Calculated properties

| Formula | Symmetry | System | Functional | Remark | Result | experiment |
|---|---|---|---|---|---|---|
| CdAg2GeS2TeSe | No. 1 | - | PBEsol | - | Voigt–Reuss–Hill shear modulus 15.46 GPa; modulus of elasticity (Hill average) 42.14 GPa; max. Γ phonon freq. (computed cell) 351.3 cm-1; energy relative to the composition-weighted average of Ag2CdGeS2Te2 and Ag2CdGeS2Se2 in their C2 forms 2.925 meV atom⁻¹; VRH Poisson's ratio 0.362; longitudinal wave velocity of the polycrystalline aggregate 3.583 km/s | - |
| Ti6In2C | P4/mmm | - | PBEsol | - | second-order elastic constant C33 180.6 GPa; second-order elastic constant C44 86.87 GPa; VRH Poisson's ratio 0.264; longitudinal wave velocity of the polycrystalline aggregate 6.199 km/s; vt (polycrystal) 3.511 km/s; Debye temperature from elastic wave velocities 461.9 K | - |
| Au-Li-Ag compound Au6LiAg | No. 65 | - | AM05 | doubtful: it includes the strain energy of another functional's geometry | energy relative to the composition-weighted average of Au3Ag and Au3Li in their I4/mmm forms 2.925 meV atom⁻¹ | - |
| Ga2SiSe | I-42d | -0.5% biaxial strain in the (100) plane | PBEsol | doubtful | static εr 16.3 | - |
| Mg5SSe4 | Immm | +2.4% uniaxial strain along [010] | AK13 | - | theoretical bandgap energy 3.39 eV | - |
| nickel cobalt silicide (NiCo2Si2) | No. 156 | - | PET-OMat-S (machine-learned potential) | - | second-order elastic constant C44 56.18 GPa; VRH Poisson's ratio 0.336; longitudinal wave velocity of the polycrystalline aggregate 6.677 km/s; vt (polycrystal) 3.317 km/s; Debye temperature from elastic wave velocities 485.3 K | - |
| zinc vanadium gallium carbide (ZnV4GaC2) | No. 187 | - | PET-OMAD-S (machine-learned potential) | - | second-order elastic constant C44 114.4 GPa; VRH Poisson's ratio 0.242; longitudinal wave velocity of the polycrystalline aggregate 6.761 km/s; vt (polycrystal) 3.942 km/s; Debye temperature from elastic wave velocities 576.1 K | - |
| Cu4TaNb3O12 | C2 | - | MACE-MPA-0 (machine-learned potential) | - | vt (polycrystal) 2.165 km/s; Debye temperature from elastic wave velocities 295.2 K | - |
| strontium silicide (SrSi2) | No. 186 | - | PET-MAD-S 1.6 (machine-learned potential) | - | atomic volume 24.4 Å³ per atom | SrSi2 (P4332): volume = 23.04 Å³/atom (diffraction) |
| SnPtS4 | P-3m1 | - | rev-vdW-DF2 | - | atomic volume 20.8 Å³ per atom | - |
| Nb-Pd compound NbPd2 | No. 71 | - | SevenNet-l3i5 (machine-learned potential) | - | ΔHf -0.42 eV atom⁻¹ | - |
| Mo-Ni compound MoNi5 | No. 2 | - | r²SCAN | - | atomic volume 11.2 Å³ per atom | - |
| sodium lithium nitride (Na2LiN9) | No. 12 | - | PBEsol | - | wavenumber of the lowest-lying optical phonon at the Brillouin zone centre (negative if imaginary) 78.20 cm-1; ⟨ε∞⟩ 2.537; directionally averaged long-wavelength refractive index 1.593 | - |
| Sr-Mg-Sn-Al compound SrMgSn2Al | No. 119 | - | HSE06 | - | theoretical bandgap energy 0.00 eV | - |
| Be5Se2Te3 | No. 119 | at 12 GPa | r²SCAN | - | wavenumber of the lowest-lying optical phonon at the Brillouin zone centre (negative if imaginary) 73.67 cm-1; Tr(κL)/3 at 300 K 57.73 W m⁻¹ K⁻¹; phonon thermal conductivity perpendicular to the c-axis at 300 K 67.16 W m⁻¹ K⁻¹; orientation-averaged phonon thermal conductivity at 300 K for isotopically pure material 82.99 W m⁻¹ K⁻¹ | - |
| Ag2Te2Se | No. 12 | +1.2% shear strain between [100] and [010] | HSE06 | - | theoretical bandgap energy 0.00 eV | - |
| yttrium silver fluoride (YAgF4) | No. 123 | - | WC | - | ΔHf -3.12 eV atom⁻¹ | - |
| NbW2Au3 | P4/mmm | - | r²SCAN | - | density of states N(E) averaged over approximately EF ± 0.2 eV 0.778 states/eV per atom; directionally averaged bare plasma frequency 6.644 eV; basal-plane Drude plasma energy ħω_p 7.327 eV; directionally averaged resistivity–mean free path product 6.995 10⁻¹⁶ Ω m²; basal-plane ρλ 5.447 10⁻¹⁶ Ω m² | - |
| Sr-Ru-Rh compound Sr8RuRh3 | No. 221 | - | MACE-MPA-0 (machine-learned potential) | without LO-TO splitting | maximum zone-center phonon frequency (no LO-TO splitting) 126 cm-1 | - |
| PtTiS2Se2 | No. 156 | -3% uniaxial strain along [1-100] | r²SCAN+D3(BJ) | - | atomic volume 20.4 Å³ per atom | - |
| cesium rubidium lead iodide (CsRbPb2I6) | No. 31 | - | LDA | - | atomic volume 40.3 Å³ per atom | - |
| Zr-Ag-In compound ZrAgIn2 | No. 123 | - | PBEsol | - | Debye temperature from elastic wave velocities 292.3 K | - |
| SnCs2Cl4I2 | No. 139 | - | TM | - | electron effective mass 0.39 m₀ | - |
| sodium lanthanum indium telluride (NaLa2InTe4) | No. 10 | - | PBEsol | - | theoretical min. direct gap 0.689 eV | - |
| CdMg3S2Te2 | Pm | - | PET-MAD-S 1.6 (machine-learned potential) | without LO-TO splitting | maximum zone-center phonon frequency (no LO-TO splitting) 347 cm-1 | - |
| TaZr3C2N2 | No. 166 | +3% biaxial strain in the (0001) plane, other dimensions held | r²SCAN | - | wavenumber of the lowest-lying optical phonon at the Brillouin zone centre (negative if imaginary) 99.37 cm-1 | - |
| Ti-Cu compound TiCu3 | No. 225 | on the lattice of VCu3 | PBEsol | - | wavenumber of the lowest-lying optical phonon at the Brillouin zone centre (negative if imaginary) 179.3 cm-1 | - |
| HfNiZn2 | F-43m | on the lattice of HfPdZn2 | MACE-MPA-0 (machine-learned potential) | without LO-TO splitting | maximum zone-center phonon frequency (no LO-TO splitting) 161 cm-1 | - |
| Al4Se3SCl4 | P3m1 | - | LDA | doubtful | hole conductivity effective mass (directional harmonic mean) 1.037 m₀ | - |
| barium palladium platinum phosphide (Ba8PdPtP2) | No. 12 | - | r²SCAN+SOC | - | ΔHf -0.77 eV atom⁻¹ | - |
| cesium lithium zinc oxide (CsLiZnO2) | No. 156 | - | PET-OMAD-S (machine-learned potential) | - | Voigt–Reuss–Hill shear modulus 37.67 GPa; modulus of elasticity (Hill average) 95.94 GPa; second-order elastic constant C11 127.5 GPa; second-order elastic constant C12 43.07 GPa; second-order elastic constant C13 38.31 GPa; second-order elastic constant C33 140.9 GPa | - |
| cobalt aluminum silicide (CoAlSi) | No. 11 | at 6 GPa | r²SCAN | without LO-TO splitting | maximum zone-center phonon frequency (no LO-TO splitting) 486 cm-1 | - |